Cs2SiTe4 in P-1 by DFT (PBE) => electron effective mass 1.06 m_e
CdPtH6 in R-3m by PBE+D3(BJ) => density 6.093 g/cm³, mean distance to the nearest neighbour 1.726 Å, lattice constant a 7.524 Å, lattice constant c 5.230 Å, mean distance from the H site to its first shell of neighbours 1.648 Å
AlGaNAs in Cm by r2SCAN meta-GGA => mean distance from the N site to its 4 nearest neighbours 2.071 Å
Ni2Hf3Si3 in Cmcm by SevenNet-0 (machine-learned potential) => volume 15 Å³/atom [experiment: volume 15.35 Å³/atom (diffraction)]